First-principles data

c-BAs / HSEsol / calculated smallest direct band-gap energy Eg,dir: 4.11 eV / calculated band gap with SOC: 1.68 eV / theoretical density: 5.32 g/cm^3 / energy above the convex hull of competing phases: -9 meV atom⁻¹; vs lab value: smallest direct gap = 4.12 eV (298 K, ellipsometry), band gap = 1.8 eV (approximate value), density = 5.22 g/cm³ (zincblende, 300 K)
wurtz-kesterite Ag2ZnSiS4 / HSE06 hybrid DFT / calculated smallest direct band-gap energy Eg,dir: 3.05 eV / calculated band gap with SOC: 2.92 eV / theoretical density: 4.29 g/cm^3 / energy above the convex hull of competing phases: -20 meV atom⁻¹; vs lab value: band gap = 3.28 eV (monoclinic, direct), optical gap = 3.28 eV (at an unstated temperature, by diffuse reflectance spectroscopy), density = 4.366 g/cm³ (monoclinic, calculated from X-ray cell)
monoclinic Cu2GeS3 (space group Cc) / HSEsol / calculated smallest direct band-gap energy Eg,dir: 1.38 eV / calculated band gap with SOC: 1.38 eV / theoretical density: 4.56 g/cm^3 / energy above the convex hull of competing phases: -29 meV atom⁻¹; vs lab value: band gap = 1.59 eV (exciton photoluminescence), band gap = 1.65 eV (powder, 295 K, quantum-efficiency edge), density = 4.36 g/cm³
monoclinic Lu2GeO5 (space group C2/c, No. 15) / HSE06 hybrid DFT / calculated smallest direct band-gap energy Eg,dir: 5.55 eV / calculated band gap with SOC: 5.53 eV